Simulation summary

We ran r²SCAN on U2Si in No. 63 and found that its volume per atom is 19.9 Å3/atom.

We ran GGA-PBE on Zn2IrSc in No. 225 and found that its volume per atom is 15.4 Å3/atom.

We ran r²SCAN on SnRuS in Pmn21 and found that its volume per atom is 18.1 Å3/atom.

We ran r²SCAN+U on Fe2O4H in No. 12 and found that its volume per atom is 9.0 Å3/atom.

Experimentally, K3ScV2O8 (P-3m1) has a volume of 15.36 Å³/atom (293 K, diffraction). We ran GGA-PBE on K3ScV2O8 in P-3m1 and found that its volume per atom is 15.9 Å3/atom.

When ordered Cs0.5Na0.5Sb in No. 20 is calculated with HSEsol, the volume per atom is 40.0 Å3/atom.

As measured, Al2BaGe2 (I4/mmm) has a volume of 23.56 Å³/atom (diffraction). We ran r²SCAN on Al2BaGe2 in No. 139 and found that its volume per atom is 23.8 Å3/atom.

When AlAuTi in No. 216 is calculated with r²SCAN, the volume per atom is 18.6 Å3/atom.

When Ni2LaH7 in No. 38 is calculated with r²SCAN, the volume per atom is 7.8 Å3/atom.

When BiTeBr in P3m1 is calculated with GGA-PBE, the volume per atom is 39.4 Å3/atom.

Experiment gives BaGe2 (I41/amd) a volume of 27.76 Å³/atom (diffraction). We ran GGA-PBE on BaGe2 in No. 212 and found that its volume per atom is 28.6 Å3/atom.

When Cu2Y (Imma) is measured, the volume is 18.07 Å³/atom (diffraction). When Cu2Y in No. 191 is calculated with GGA-PBE, the volume per atom is 18.6 Å3/atom.